{"formula": "Lu2AuCuGe2", "sg": "No. 156", "xc": "r²SCAN", "remark": "doubtful", "resistivity at 300 K [μΩ cm]": 50.2}
{"formula": "ordered HgS0.5Te0.5", "sg": "No. 122", "xc": "r²SCAN", "remark": "without LO-TO splitting", "top optical phonon [cm⁻¹]": 247}
{"formula": "GaB5P6", "sg": "P31m", "xc": "PBEsol+D3", "volume [Å³ per atom]": 12.7}
{"formula": "ScGe2SbSe4S", "sg": "Cm", "xc": "r²SCAN", "mean electron mass [electron masses]": 0.26}
{"formula": "L10 PdCu", "sg": "No. 123", "xc": "HSE", "remark": "doubtful: it includes the strain energy of another functional's geometry", "energy relative to the CsCl type structure [meV/atom]": 3.07}
{"formula": "RhRu3", "sg": "P63/mmc", "xc": "HSE", "remark": "doubtful", "density of states within about 0.2 eV of the Fermi level [states/eV per atom]": 0.632}
{"formula": "KNbO3 (potassium niobate)", "sg": "No. 38", "xc": "LDA", "energy of formation [eV per atom]": -2.95, "experiment": "formation enthalpy -1336 kJ/mol (orthorhombic perovskite, powder, 298 K, oxide melt solution calorimetry with thermochemical cycle)"}
{"formula": "CdPb3Sn2S6", "sg": "No. 6", "case": "under 1.5 GPa", "xc": "r²SCAN", "volume [Å³ per atom]": 24.6}
{"formula": "Pb2Ca2IBr7", "sg": "Cm", "xc": "r2SCAN+D3(BJ)", "mean electron mass [electron masses]": 0.66}
{"formula": "SrMg3Ga", "sg": "No. 63", "xc": "HSE12s", "density of states within about 0.4 eV of the Fermi level [states/eV per atom]": 0.483}
{"formula": "Hf2SiC", "sg": "No. 194", "xc": "BEEF-vdW", "remark": "without LO-TO splitting", "top optical phonon [cm⁻¹]": 576}
{"formula": "Ir2Pt", "sg": "No. 71", "case": "at the lattice parameters of Ir2Ni", "xc": "GGA-PBEsol", "resistivity at 300 K [μΩ cm]": 4.5}
{"formula": "Ba2AuAs", "sg": "No. 166", "xc": "PET-OMAD-S (machine-learned potential)", "remark": "without LO-TO splitting", "top optical phonon [cm⁻¹]": 128}
{"formula": "RbLi5O6", "sg": "No. 44", "xc": "HSE", "energy of formation [eV per atom]": -1.26}
{"formula": "SrCO3 (strontium carbonate)", "sg": "No. 160", "case": "+0.75% axial strain in the [0001] direction", "xc": "r²SCAN", "theoretical band gap [eV]": 5.05}
{"formula": "rhombohedral lanthanum ferrite", "sg": "No. 167", "case": "(0001)-plane biaxial strain: -1.2%", "xc": "r2SCAN+rVV10", "volume [Å³ per atom]": 11.8, "experiment": "unstrained LaFeO3 (Pnma): volume 12.11 Å³/atom (diffraction)"}